Crystal & Symmetry & System & Method & Remark & Result & experiment \\
\hline
RbTaF$_{3}$ & Pm$\bar{3}$m, No. 221 & (001) in-plane biaxial strain of -1.5% & r²SCAN & - & volume per atom 15.8 Å³/atom & - \\
Zr2TaCN & C2 & - & r2SCAN+SOC & - & formation energy -1.11 eV/atom & - \\
NbO-type tungsten mononitride & - & - & GGA-PBEsol & - & bulk elastic modulus 375 GPa & WN (P-6m2): bulk modulus 383 GPa \\
TiPtSi & F$\bar{4}$3m, No. 216 & P = 8 GPa & GGA-PBEsol & - & theoretical E$_{g}$ 0.92 eV & - \\
Mg$_{2}$PbSiP$_{4}$ & I$\bar{4}$, No. 82 & - & HISS & - & m$_{e}$* 0.36 m_e & - \\
Y$_{2}$CuIn & Fm$\bar{3}$m, No. 225 & - & GGA-PBEsol & - & near-Fermi-level density of states (DOS, window half-width ≈ 0.2 eV) 0.879 states/eV per atom; average Fermi velocity 2.176 10⁵ m/s; VRH shear modulus G 29.68 GPa; E$_{Hill}$ 77.98 GPa; elastic tensor component C$_{11}$ 96.96 GPa; elastic tensor component C$_{12}$ 56.13 GPa & - \\
Mg$_{3}$CdTe$_{4}$ & P$\bar{4}$3m, No. 215 & uniaxially strained by -1.5% along [111] & WC & - & volume per atom 33.9 Å³/atom & - \\
Hf$_{2}$ZrTi$_{3}$N$_{6}$ & C2/m, No. 12 & P = 3 GPa & PET-OMat-S (machine-learned potential) & - & volume per atom 10.7 Å³/atom & - \\
Rb$_{2}$KTlI$_{4}$ & P2/m, No. 10 & - & GGA-PBEsol & - & wavenumber of the lowest-lying optical phonon at the Brillouin zone centre (negative if imaginary) 21.99 cm⁻¹; average electronic part of the relative permittivity 3.466; mean long-wavelength refractive index 1.862 & - \\
KLi$_{2}$As & R3m, No. 160 & cell parameters taken from KLi$_{2}$P & B3LYP & - & theoretical E$_{g}$ 1.28 eV & - \\
Mn$_{3}$Ge & I4/mmm, No. 139 & (100) in-plane biaxial strain of +0.5% & GGA-PBEsol & not the ground state & wavenumber of the lowest-lying optical phonon at the Brillouin zone centre (negative if imaginary) 216.0 cm⁻¹ & - \\
NiSbO$_{2}$ & C222$_{1}$, No. 20 & - & GGA-PBEsol & - & volume per atom 13.3 Å³/atom & - \\